{"compound": "rhombohedral Ti6CN5", "space_group": "#155", "method": "HSE06 hybrid DFT", "calculated VBM–CBM gap [eV]": 0.0}
{"compound": "tetragonal SrLa2AlO", "space_group": "#123", "method": "HSE06 hybrid DFT", "calculated VBM–CBM gap [eV]": 0.0}
{"compound": "orthorhombic MgAgAsO4", "space_group": "#63", "method": "DFT (PBEsol)", "calculated VBM–CBM gap [eV]": 1.0}
{"compound": "rhombohedral SrSnF6", "space_group": "#166", "method": "HSE06 hybrid DFT", "calculated VBM–CBM gap [eV]": 7.3}
{"compound": "Mo4C3", "space_group": "R3m", "method": "HSE12", "calculated VBM–CBM gap [eV]": 0.0}
{"compound": "MgSiO3", "space_group": "Cmcm", "system": "on the lattice of MgGeO3", "lab value": "unstrained MgSiO3 (enstatite, Pbca): band gap = 8.8 eV (300 K, normal-incidence specular reflectance)", "method": "r2SCAN meta-GGA", "calculated VBM–CBM gap [eV]": 4.6}
{"compound": "Ta4FeCo", "space_group": "I422", "system": "+3% shear strain between [110] and [001]", "method": "HSE06 hybrid DFT", "calculated VBM–CBM gap [eV]": 0.0}
{"compound": "orthorhombic Y2PtZn", "space_group": "#38", "method": "HSE06 hybrid DFT", "calculated VBM–CBM gap [eV]": 0.0}
{"compound": "tetragonal MgCd2Be2Te5", "space_group": "#119", "system": "[001], [110] shear strain component = +2.25%", "method": "HSE06 hybrid DFT", "calculated VBM–CBM gap [eV]": 2.4}
{"compound": "monoclinic In2Ga2S5Se", "space_group": "#5", "system": "[100] axis strained by -4.5%, remaining dimensions unchanged", "method": "HSE06 hybrid DFT", "calculated VBM–CBM gap [eV]": 1.3}
{"compound": "Y2NBi", "space_group": "P4/nmm", "system": "-1% biaxial strain in the (110) plane", "method": "HSE06 hybrid DFT", "calculated VBM–CBM gap [eV]": 0.0}
{"compound": "trigonal WZr2S3Se3", "space_group": "#156", "method": "HSE06 hybrid DFT", "calculated VBM–CBM gap [eV]": 0.0}
{"compound": "orthorhombic HgF2", "space_group": "#62", "method": "DD-PBE0", "calculated VBM–CBM gap [eV]": 3.6}
{"compound": "tetragonal ordered Hf0.5Zr0.5O2", "space_group": "#113", "method": "r2SCAN meta-GGA", "calculated VBM–CBM gap [eV]": 4.3}
{"compound": "tetragonal Pb2VO4", "space_group": "#139", "method": "TM", "calculated VBM–CBM gap [eV]": 0.0}
{"compound": "monoclinic TiSi4C5", "space_group": "#8", "method": "DFT (PBEsol)", "calculated VBM–CBM gap [eV]": 0.0}
{"compound": "W3SnS6Se2", "space_group": "P3m1", "method": "GFN1-xTB (tight binding)", "remark": "doubtful: it relaxed to a cell whose proportions differ from the given one's by over 8%", "calculated VBM–CBM gap [eV]": 0.1}
{"compound": "tetragonal MgGeN2", "space_group": "#122", "system": "-3.6% equibiaxial strain in (110), other strain components zero", "lab value": "MgGeN2 (Pna21): band gap = 4.28 eV (film, optical transmittance)", "method": "HSE06 hybrid DFT", "calculated VBM–CBM gap [eV]": 4.5}
{"compound": "α-Zn2V2O7", "system": "uniaxially strained by -0.5% along [001]", "method": "r2SCAN meta-GGA", "calculated VBM–CBM gap [eV]": 2.8}
{"compound": "tetragonal BaAu2P4", "space_group": "#139", "method": "HSE06 hybrid DFT", "calculated VBM–CBM gap [eV]": 0.0}
{"compound": "tetragonal SrAuSn", "space_group": "#129", "method": "r2SCAN+SOC", "calculated VBM–CBM gap [eV]": 0.0}
{"compound": "orthorhombic HfNbW2C4", "space_group": "#65", "system": "same cell size and shape as HfNbTi2C4", "method": "r2SCAN+SOC", "calculated VBM–CBM gap [eV]": 0.0}
{"compound": "CdZn3SSe3", "space_group": "P3m1", "method": "DD-RSH-CAM", "calculated VBM–CBM gap [eV]": 2.4}
{"compound": "cubic spinel ZnIn2O4", "method": "vdW-DF", "calculated VBM–CBM gap [eV]": 1.1}
{"compound": "monoclinic AgZnAlSe3", "space_group": "#8", "method": "HSE06 hybrid DFT", "calculated VBM–CBM gap [eV]": 1.6}
{"compound": "tetragonal Ru2Ni3Ag", "space_group": "#123", "method": "vdW-DF2", "calculated VBM–CBM gap [eV]": 0.0}
{"compound": "hexagonal Mg3N2", "space_group": "#194", "system": "(0001) plane strained biaxially by -1.5%", "lab value": "unstrained Mg3N2 (Ia-3): band gap = 2.8 eV", "method": "HSE12", "calculated VBM–CBM gap [eV]": 3.0}
{"compound": "Cd4SSe2Te", "space_group": "P4mm", "method": "DFT (PBEsol)", "calculated VBM–CBM gap [eV]": 0.0}
{"compound": "AgCNS", "space_group": "C2/c", "system": "+4.5% shear strain between [010] and [100]", "lab value": "AgCNS (C2/c): band gap = 3.4 eV (powder, nanostructure, diffuse reflectance)", "method": "HSE06 hybrid DFT", "calculated VBM–CBM gap [eV]": 3.6}
{"compound": "rhombohedral In3AlSb2As2", "space_group": "#160", "system": "+2.4% equibiaxial strain in (0001), other strain components zero", "method": "optB86b-vdW", "calculated VBM–CBM gap [eV]": 0.0}
{"compound": "orthorhombic Co3Ga2Ge", "space_group": "#65", "system": "[100], [001] shear strain component = +2.4%", "method": "HSE06 hybrid DFT", "calculated VBM–CBM gap [eV]": 0.0}
{"compound": "wolframite-type GaTaO4", "space_group": "P2/c", "system": "-0.5% uniaxial strain along [100]", "lab value": "unstrained GaTaO4 (P2/c): band gap = 4.61 eV (powder, diffuse reflectance)", "method": "DD-RSH-CAM", "calculated VBM–CBM gap [eV]": 6.4}